First-principles data

The (10-10) surface of YRhZn (space group P-62m) (6.1 Å film) was studied in DFT-PBEsol, where its WF equals 3.38 eV. Within DFT-r2SCAN, the Hf5C4N(001) surface (space group I4/m) (9.2 Å film) is found to have a WF of 3.45 eV. Within DFT-PBEsol, the W3Mo2Ni(010) surface (space group Amm2) (9.7 Å film) is found to have a WF of 4.29 eV. the Hf4FeSi(101) surface (space group P4/mcc) (8.2 Å film) was studied in DFT-r2SCAN, where its WF equals 3.85 eV. A slab cut parallel to the (001) plane of Y2Sb (about 8 Å thick, with Lu for the outermost Y) was studied in DFT-r2SCAN, where its WF equals 2.67 eV. Within DFT-PBEsol, the (10-10) surface of Y2Co3Ge (space group P63/mmc) (13.4 Å film) is found to have a WF of 3.01 eV. Within DFT (LDA), a slab cut parallel to the (11-20) plane of ZnSnSbBi (about 9 Å thick (on the ordered crystal's own axes)) is found to have a WF of 4.43 eV. Within r²SCAN+rVV10, the Ni3Cu4(001) surface (space group C2/m) (10.4 Å film) is found to have a WF of 4.45 eV. Within DFT (LDA), the (100) surface of Nb4Ru5Ir (space group P-1) (8.9 Å film) is found to have a WF of 4.22 eV. The (11-20) surface of CaBSi (space group P-6m2) (8.8 Å film) was studied in DFT-HSE06 (remark: doubtful), where its WF equals 3.48 eV. the InGaSSe(100) surface (space group P2/m) (9.4 Å film) was studied in DFT (LDA), where its WF equals 4.74 eV. the Ba4CuZn(101) surface (space group P4/mmm) (11.5 Å film) was studied in DFT-HSE06, where its WF equals 2.45 eV. the WCr(110) surface (space group Pm-3m) (6.4 Å film) was studied in DFT-HSE06, where its WF equals 4.86 eV. Within DFT-HSE06, the Ca3IrIn3Ge2(10-10) surface (space group P-62m) (6.3 Å film) is found to have a WF of 3.55 eV. the La4YAu5(110) surface (space group P4/mmm) (5.2 Å film) was studied in DFT-HSE06, where its WF equals 2.86 eV. Within r²SCAN+D3(BJ), a 2D sheet of 2H-TaS2 (2 layers) is found to have a WF of 6.07 eV. In the lab, TaS2 (P63/mmc) shows a work function of 5.6 eV. Within HSE12, a slab cut parallel to the (10-10) plane of BaRh2In (about 12 Å thick (on the ordered crystal's own axes), with Co for the outermost Rh) (remark: doubtful) is found to have a WF of 3.00 eV. Within mBEEF, the Ti2Si(11-20) surface (space group P63/mmc) (8.8 Å film) is found to have a WF of 4.35 eV. the Ti4GaC2Se(11-20) surface (space group P-6m2) (4.7 Å film) was studied in DFT-PBEsol, where its WF equals 3.90 eV. the ScCoNiGe2(100) surface (space group I-4m2) (5.7 Å film) was studied in DFT-PBEsol, where its WF equals 4.18 eV. Within DFT-r2SCAN, the Nb3MoRu(001) surface (space group Cmcm) (9.0 Å film) is found to have a WF of 4.41 eV. Within DFT (LDA), the Ca6GaAl(100) surface (space group I4/mmm) (13.1 Å film) is found to have a WF of 3.14 eV. Within DFT-PBEsol, the WCuAl(0001) surface (space group P3112) (10.6 Å film) is found to have a WF of 4.59 eV. Within DFT-PBEsol, the Ti2CAs(11-20) surface (space group R-3m) (7.9 Å film) is found to have a WF of 4.29 eV. The (11-20) surface of IrAg2CuAl4 (space group P3m1) (8.4 Å film) was studied in DFT-PBEsol (remark: doubtful: the cells may differ in a second way, such as a distortion that only some of them made, so their differences needn't come from the stated change), where its WF equals 4.55 eV. the BSi2P(110) surface (space group I-42d) (5.3 Å film) was studied in r²SCAN+D4, where its WF equals 4.82 eV. Within DFT-r2SCAN, the MgGeSb2(11-20) surface (space group P3m1) (6.6 Å film) is found to have a WF of 5.04 eV. Within MS-PBEl, the (110) surface of YbGa (space group Pm-3m) (7.5 Å film) is found to have a WF of 3.49 eV. Within DFT-PBEsol, the La3ZnAl3Si2(10-10) surface (space group P-62m) (18.7 Å film) is found to have a WF of 2.53 eV. the Hf4C2SiGe(11-20) surface (space group P-6m2) (6.5 Å film) was studied in DFT-r2SCAN (remark: doubtful: the cell's symmetry or starting geometry may have kept it from a lower structure), where its WF equals 3.34 eV. The (101) surface of ThFe2Ge2 (space group I4/mmm) (3.8 Å film) was studied in rVV10, where its WF equals 4.74 eV. the Ag5Te2Se(110) surface (space group C2/c) (8.7 Å film) was studied in DFT-PBEsol, where its WF equals 5.14 eV.